PET-OMat-S (machine-learned potential) predicts that NiZr (space group Pm-3m) has a longitudinal sound speed in the polycrystalline material of 4.565 km s⁻¹, an aggregate shear-wave velocity VS of 1.555 km s⁻¹ and a Debye temperature from elastic constants of 206.9 K. When NiZr (CrB type, Cmcm) is measured, the Debye temperature is 270 K.
PET-OMat-S (machine-learned potential) predicts that In2NiS4 thiospinel has a longitudinal sound speed in the polycrystalline material of 4.445 km s⁻¹, an aggregate shear-wave velocity VS of 1.975 km s⁻¹ and a Debye temperature from elastic constants of 240.7 K.
SevenNet-l3i5 (machine-learned potential) predicts that Pd3V (space group No. 221) (remark: not the ground state) has a longitudinal sound speed in the polycrystalline material of 5.085 km s⁻¹, an aggregate shear-wave velocity VS of 2.533 km s⁻¹ and a Debye temperature from elastic constants of 343.8 K. Measurements on Pd3V (I4/mmm) find a longitudinal speed of sound of 5.137 km/s (polycrystal, ultrasonic) and a transverse speed of sound of 2.664 km/s (polycrystal, ultrasonic).
SevenNet-l3i5 (machine-learned potential) gives HfZnF6 (space group No. 225) a longitudinal sound speed in the polycrystalline material of 5.337 km s⁻¹, an aggregate shear-wave velocity VS of 2.590 km s⁻¹ and a Debye temperature from elastic constants of 339.1 K.
DFT-PBEsol predicts that AlIn3N4 (space group No. 6) has a longitudinal sound speed in the polycrystalline material of 6.110 km s⁻¹, an aggregate shear-wave velocity VS of 3.203 km s⁻¹ and a Debye temperature from elastic constants of 441.7 K.
DFT-PBE gives rock-salt ScN (space group No. 225) a longitudinal sound speed in the polycrystalline material of 9.771 km s⁻¹, an aggregate shear-wave velocity VS of 6.051 km s⁻¹ and a Debye temperature from elastic constants of 880.8 K. Experiment gives ScN (Fm-3m) a Debye temperature of 721 K.
PET-OMat-S (machine-learned potential) predicts that NbW (space group No. 221) has a longitudinal sound speed in the polycrystalline material of 4.738 km s⁻¹, an aggregate shear-wave velocity VS of 2.044 km s⁻¹ and a Debye temperature from elastic constants of 266.7 K.
PET-OMat-S (machine-learned potential) predicts that HgNdMgLi (space group No. 216) (remark: not the ground state) has a longitudinal sound speed in the polycrystalline material of 2.834 km s⁻¹, an aggregate shear-wave velocity VS of 1.219 km s⁻¹ and a Debye temperature from elastic constants of 141.6 K.
SevenNet-0 (machine-learned potential) predicts that rock-salt ZrC has a longitudinal sound speed in the polycrystalline material of 8.275 km s⁻¹, an aggregate shear-wave velocity VS of 4.837 km s⁻¹ and a Debye temperature from elastic constants of 676.3 K. Experimentally, it has a longitudinal speed of sound of 8.24 km/s (298 K) and a Debye temperature of 690 K (NaCl type, from elastic constants).
PBE+D3(BJ) predicts that Cu (space group Fm-3m) (remark: doubtful) has a longitudinal sound speed in the polycrystalline material of 5.186 km s⁻¹, an aggregate shear-wave velocity VS of 2.617 km s⁻¹ and a Debye temperature from elastic constants of 389.7 K. As measured, it has a longitudinal speed of sound of 4.6 km/s (commercially pure copper M2), a transverse speed of sound of 2.26 km/s (293 K, isotropic solid) and a Debye temperature of 310 K (fcc, 298 K).
DFT-PBE gives BiKO3 (space group No. 221) (on the lattice of KNbO3) a longitudinal sound speed in the polycrystalline material of 6.631 km s⁻¹, an aggregate shear-wave velocity VS of 3.653 km s⁻¹ and a Debye temperature from elastic constants of 514.9 K.
MACE-MPA-0 (machine-learned potential) predicts that L12 Pd3Ti (on the lattice of TiZn3) has a longitudinal sound speed in the polycrystalline material of 5.617 km s⁻¹, an aggregate shear-wave velocity VS of 3.077 km s⁻¹ and a Debye temperature from elastic constants of 412.6 K.
MACE-MPA-0 (machine-learned potential) predicts that YAg (space group Pm-3m) has a longitudinal sound speed in the polycrystalline material of 3.889 km s⁻¹, an aggregate shear-wave velocity VS of 2.111 km s⁻¹ and a Debye temperature from elastic constants of 241.9 K.
MACE-MPA-0 (machine-learned potential) gives Cu8Ca3 (space group No. 229) a longitudinal sound speed in the polycrystalline material of 4.333 km s⁻¹, an aggregate shear-wave velocity VS of 2.373 km s⁻¹ and a Debye temperature from elastic constants of 304.5 K.
DFT-PBEsol gives half-Heusler BiNiLu (space group No. 216) a longitudinal sound speed in the polycrystalline material of 3.814 km s⁻¹, an aggregate shear-wave velocity VS of 2.197 km s⁻¹ and a Debye temperature from elastic constants of 263.5 K.
GFN1-xTB (tight binding) gives NiSi2 (space group No. 225) a longitudinal sound speed in the polycrystalline material of 5.004 km s⁻¹, an aggregate shear-wave velocity VS of 1.262 km s⁻¹ and a Debye temperature from elastic constants of 174.0 K.